{"formula": "HgCd₃SeTe₃", "sg": "No. 156", "xc": "PET-OMAD-S+D3(BJ) (machine-learned potential)", "remark": "without LO-TO splitting", "maximum zone-center phonon frequency (no LO-TO splitting) [cm⁻¹]": 189}
{"formula": "InGaO₃", "sg": "No. 36", "xc": "HSE06+D3(BJ)", "remark": "without LO-TO splitting", "maximum zone-center phonon frequency (no LO-TO splitting) [cm⁻¹]": 742}
{"formula": "Zr₂PdSi₂", "sg": "No. 71", "xc": "DFT-r2SCAN", "remark": "without LO-TO splitting", "maximum zone-center phonon frequency (no LO-TO splitting) [cm⁻¹]": 435}
{"formula": "WAs₂", "sg": "No. 12", "case": "+3% [010] uniaxial strain", "xc": "PET-OMat-S (machine-learned potential)", "remark": "without LO-TO splitting", "maximum zone-center phonon frequency (no LO-TO splitting) [cm⁻¹]": 283}
{"formula": "Ca₂CdAsSb", "sg": "No. 36", "xc": "DFT-PBEsol", "remark": "without LO-TO splitting", "maximum zone-center phonon frequency (no LO-TO splitting) [cm⁻¹]": 221}
{"formula": "CuBi₂ReO₆", "sg": "No. 12", "xc": "DFT-r2SCAN", "remark": "without LO-TO splitting", "maximum zone-center phonon frequency (no LO-TO splitting) [cm⁻¹]": 809}
{"formula": "NbTi2C2N", "sg": "P3m1", "xc": "DFT-PBEsol", "remark": "without LO-TO splitting", "maximum zone-center phonon frequency (no LO-TO splitting) [cm⁻¹]": 658}
{"formula": "β-GaSe", "sg": "No. 194", "xc": "DFT (LDA)", "remark": "without LO-TO splitting", "maximum zone-center phonon frequency (no LO-TO splitting) [cm⁻¹]": 316, "lab value": "highest zone-centre phonon 306.4 cm⁻¹ (hexagonal layered (beta), single crystal, Raman scattering)"}
{"formula": "Cu₂HgSiSTe₂Se", "sg": "No. 8", "xc": "DFT-PBEsol", "remark": "without LO-TO splitting", "maximum zone-center phonon frequency (no LO-TO splitting) [cm⁻¹]": 440}
{"formula": "Mn₂CoSn", "sg": "No. 216", "case": "biaxial ε∥ = +2%, (111) plane", "xc": "DFT-r2SCAN", "remark": "without LO-TO splitting", "maximum zone-center phonon frequency (no LO-TO splitting) [cm⁻¹]": 249}
{"formula": "FePt", "sg": "No. 123", "case": "keeping the TaPt lattice", "xc": "DFT (LDA)", "remark": "without LO-TO splitting", "maximum zone-center phonon frequency (no LO-TO splitting) [cm⁻¹]": 136}
{"formula": "monoclinic BaCO3", "sg": "P21/m", "case": "at 12 GPa", "xc": "DFT-r2SCAN", "remark": "without LO-TO splitting", "maximum zone-center phonon frequency (no LO-TO splitting) [cm⁻¹]": 1494, "lab value": "BaCO3 (Pnma) at ambient pressure: highest zone-centre phonon 1520 cm⁻¹ (unpolarised Raman)"}